* F₃HgRb (Pnma): hybrid DFT (HSE06) calculated direct band gap 2.58 eV, D_calc 6.13 g/cm^3, E_compound − E_competing phases -18 meV/atom
* Ge₄InS₄Se₆Tl (I4̄): r2SCAN+rVV10 calculated direct band gap 2.32 eV
* CuN₃Si₂ (Cmc2₁): hybrid DFT (HSE06) calculated direct band gap 3.82 eV
* BiF₆RbSr (Cm): r2SCAN+U calculated direct band gap 5.90 eV
* O₄SnSr₂ (Pbam): hybrid DFT (HSE06) calculated direct band gap 4.21 eV; vs experiment: O4SnSr2 (Cmce): optical gap = 4.6 eV (roughly, at an unstated temperature, by optical absorption)
* F₆Mn₂OSr₂ (Fd3̄m): hybrid DFT (HSE06) calculated direct band gap 4.05 eV
* K₃Se₄V (P2₁2₁2₁): hybrid DFT (HSE06) calculated direct band gap 2.25 eV
* AsGaO₄ (P2/c): hybrid DFT (HSE06) calculated direct band gap 3.76 eV, bandgap calculated with spin–orbit coupling (SOC) 3.74 eV
* Au₃Hf₂LiO₆ (C2/m): hybrid DFT (HSE06) calculated direct band gap 2.92 eV, bandgap calculated with spin–orbit coupling (SOC) 2.63 eV
* Cl₆MgZn₂ (P3̄1m): hybrid DFT (HSE06) calculated direct band gap 6.12 eV
* Al2Te3 (Cc): hybrid DFT (HSE06) calculated direct band gap 2.30 eV, D_calc 4.45 g/cm^3, E_compound − E_competing phases 22 meV/atom; vs experiment: Al2Te3 (disordered-vacancy wurtzite type, P63mc): density = 4.54 g/cm³; Al2Te3 (wurtzite, P63mc): optical gap = 2.2 eV (300 K)
* AsS3 (P321): hybrid DFT (HSE06) calculated direct band gap 3.29 eV